| crystal | symmetry | case | theory | result | expt. |
|---|---|---|---|---|---|
| LiNbO3 | Cc | at 12 GPa | MACE-MPA-0 (machine-learned potential) | volume 10 Å³/atom | LiNbO3 (R3c) at ambient pressure: volume = 10.62 Å³/atom (293 K, diffraction) |
| Ti2HfCN2 | I4/mmm | -4.5% uniaxial strain along [001] | DFT (r2SCAN) | volume 10 Å³/atom | - |
| h-MgO | P63/mmc | started as wurtzite | DFT-PBEsol | energy relative to the P63/mmc structure 0.00 meV/atom | - |
| InGaP2 | P3m1 | - | DFT-PBEsol | lattice constant a 3.986 Å; lattice constant c 6.594 Å; density 4.511 g/cm³; mean distance to the nearest neighbour 2.405 Å; shortest distance from P to its first shell of neighbours 2.357 Å; longest distance from P to its first shell of neighbours 2.545 Å | - |
| 2H-GeC | - | started as wurtzite | optB88-vdW | volume 12 Å³/atom | - |
| wurtzite GaN | - | +0.75% biaxial strain in the (0001) plane | DFT-PBE | energy relative to the unstrained cell 1.478 meV/atom; mean in-plane stress, positive in tension 2.569 GPa | - |
| NbZr3Se8 | Pmm2 | on the lattice of NbMo3Se8 | PBE+D3(BJ) | density of states within about 0.4 eV of the Fermi level 0.650 states/eV per atom | - |
| HfVO4 | R-3m | - | HSE03 | largest spin moment on one atom 1.197 μB | - |
| Cd3ZnS4 | P-43m | - | DFT-PBEsol | calculated smallest direct gap 1.203 eV | - |
| 2H-Si0.5Ge0.5 | - | at 2 GPa | DFT (LDA) | volume 20 Å³/atom | - |
| IrCu3 | Pmm2 | - | DFT-PBEsol | bulk modulus 211 GPa | - |
| BiIn2SbTe6 | R3m | -1% biaxial strain in the (001) plane | PBE+D3(BJ) | lattice constant a 4.268 Å; lattice constant c 59.37 Å; density 7.055 g/cm³; mean distance to the nearest neighbour 2.986 Å; shortest distance from In to its first shell of neighbours 2.900 Å; longest distance from In to its first shell of neighbours 3.104 Å | - |
| rutile SnO2 | P42/mnm | - | GW (G0W0 from PBE) | calculated smallest direct gap 1.755 eV | band gap = 3.5 eV (n-type electrode) |
| LiAgPbN2 | P-4m2 | - | PET-OMat-S (machine-learned potential) | elastic constant C44 2.77 GPa; Poisson's ratio (Hill average) 0.397; longitudinal speed of sound in a polycrystal 3.485 km/s; transverse speed of sound in a polycrystal 1.442 km/s; elastic Debye temperature 194.1 K | - |
| InAlO3 | R3m | - | GW (G0W0 from PBE) | calculated smallest direct gap 4.176 eV | - |
| ordered SnGe0.5Si1.5N4 | Pm | - | PET-OMAD-S (machine-learned potential) | lowest optical phonon at the zone centre (negative if imaginary) 82.92 cm⁻¹ | - |